Computed values

compound & symmetry & system & theory & remark & average volume per atom [Å³ per atom] & observed \\
\hline
platinum indium nitride Pt$_6$In$_2$N & No. 225 & - & PBEsol & - & 15.3 & - \\
PbHg$_2$SSe$_2$ & No. 156 & - & r2SCAN & - & 31.4 & - \\
SnPbZnMgS$_4$ & No. 10 & uniaxial strain ∥ [010]: -1.2% & r2SCAN & - & 21.1 & - \\
cesium sodium niobium oxide CsNaNb$_2$O$_6$ & No. 6 & - & PBEsol & doubtful: it relaxed to a cell whose proportions differ from the given one's by over 8% & 15.2 & - \\
Ba-Ag-Bi compound BaAgBi & No. 194 & - & LDA & - & 30.9 & volume = 32.39 Å³/atom (diffraction) \\
cadmium tin selenide CdSn$_3$Se$_4$ & No. 221 & - & PBEsol & - & 25.3 & - \\
Cs-Na-Bi compound CsNa$_2$Bi & No. 59 & 3 GPa & PET-OMAD-S (machine-learned potential) & - & 29.2 & - \\
krypton & No. 223 & 3 GPa & rVV10 & - & 34.2 & - \\